Task: estimate the RPBE result for MnS (space group P63/mmc).
Answer: magnetic moment 0.00 μ_B/atom

Task: estimate the DFT (PBEsol) result for SnHfO$_4$ (space group I4$_1$/a) (at 12 GPa).
Answer: calculated smallest direct gap 3.548 eV

Q: What does PET-OMAD-S (machine-learned potential) give for Pb3SnS2Se2 (space group Pmmm) (-2% uniaxial strain along [100])?
A: The atomic volume is 26.4 Å³/atom.

Task: estimate the DFT (r2SCAN) result for FeMn (space group Pm$\bar{3}$m).
Answer: Debye temperature from elastic constants 356.1 K

Q: What does GFN1-xTB (tight binding) give for r-BN (space group R3m)?
A: The bulk modulus is 126 GPa.
Measurements on BN (R3m) find a bulk modulus of 33.4 GPa (rhombohedral, energy-dispersive XRD).

Q: What does SCC-DFTB (tight binding) give for Si-XII (uniaxial [0001] strain of +0.5%) (remark: without LO-TO splitting)?
A: The highest optical phonon frequency at Γ is 484 cm^-1.
Experiment gives unstrained Si (diamond cubic, Fd-3m) a highest zone-centre phonon of 520 cm⁻¹ (single crystal, micro-Raman).

Q: What does DFT (PBE) give for NbTaC$_2$ (space group Pmma)?
A: The density of states N(E) averaged over approximately E$_F$ ± 0.2 eV is 0.431 states/eV per atom.

Q: What does rev-vdW-DF2 give for ReMo$_3$S$_5$Se$_3$ (space group P3m1) (uniaxial [11$\bar{2}$0] strain of +1.2%)?
A: The atomic volume is 18.8 Å³/atom.

Q: What does TPSS give for In$_2$S$_2$Te (space group I4$_1$md)?
A: The atomic volume is 33.3 Å³/atom.

Q: What does DFT (r2SCAN) give for TiZrSi$_4$ (space group C2/m) (biaxially strained by +0.5% in the (010) plane)?
A: The d$_{max}$ from Si to its first coordination shell is 2.902 Å and the (010) out-of-plane strain is -0.318 %.

Task: estimate the GFN1-xTB (tight binding) result for fluorite-type NiSi$_2$ (uniaxial [001] strain of -1.5%).
Answer: strain energy per atom 0.302 meV per atom and axial stress under uniaxial loading (tensile positive) -0.335 GPa

Q: What does DFT (PBE) give for TaNbRu5Ir (space group Pmm2)?
A: The formation energy per atom is -0.26 eV atom⁻¹.

Q: What does PW91 give for CoNi2Ge6 (space group I4/mmm)?
A: The formation energy per atom is -0.17 eV atom⁻¹.

Q: What does SevenNet-0 (machine-learned potential) give for NaOH (space group R3m)?
A: The relative total energy (P21/m phase taken as zero) is 47.67 meV per atom.

Task: estimate the DFT (r2SCAN) result for Li2GeMoSe6 (space group R-3).
Answer: density of states N(E) averaged over approximately E$_F$ ± 0.2 eV 0.429 states/eV per atom

Q: What does PBE+D3 give for rock-salt CaS (space group Fm$\bar{3}$m) ((001) plane strained biaxially by +1.5%, remaining dimensions unchanged) (remark: doubtful)?
A: The electron effective mass m* is 0.43 mₑ.

Q: What does DFT-LDA give for cubic perovskite TiBaO$_3$ (uniaxial [001] strain of -2%)?
A: The atomic volume is 12.2 Å³/atom.
When unstrained TiBaO3 (Pm-3m) is measured, the volume is 13.61 Å³/atom (diffraction).

Q: What does DFT (PBE) give for Ir$_3$PtGeSi$_3$ (space group Pm)?
A: The atomic volume is 15.1 Å³/atom.

Task: estimate the PET-OMAD-S (machine-learned potential) result for Ti$_2$LaKO$_6$ (space group Amm2) (biaxially strained by +1% in the (001) plane) (remark: without LO-TO splitting).
Answer: highest optical phonon frequency at Γ 683 cm^-1

Q: What does DFT (PBEsol) give for Tl3NbS2Se2 (space group Fmm2)?
A: The a-axis lattice constant is 10.46 Å, the cell parameter along the b axis is 11.24 Å, the c is 7.728 Å, the ρ is 6.788 g/cm3, the mean distance to the closest neighbouring atom is 2.600 Å and the min. Tl–1NN distance is 3.046 Å.

Task: estimate the rev-vdW-DF2 result for Sn$_2$In$_2$AuSb (space group R3m) (biaxially strained by -1.2% in the (0001) plane) (remark: doubtful).
Answer: strain energy per atom 0.864 meV per atom

Q: What does GLLB-SC give for Ge2TeSe (space group Pmc21) (-1.2% biaxial strain in the (001) plane)?
A: The calculated band gap is 0.85 eV.

Q: What does DFT (r2SCAN) give for Hf3Sn (space group Fm-3m) (remark: without LO-TO splitting)?
A: The highest optical phonon frequency at Γ is 159 cm^-1.

Q: What does SevenNet-l3i5 (machine-learned potential) give for Ag$_2$BrI (space group C2/m) (strained +3.6% in shear between [010] and [100])?
A: The strain energy per atom is 0.633 meV per atom and the shearing stress is 0.209 GPa.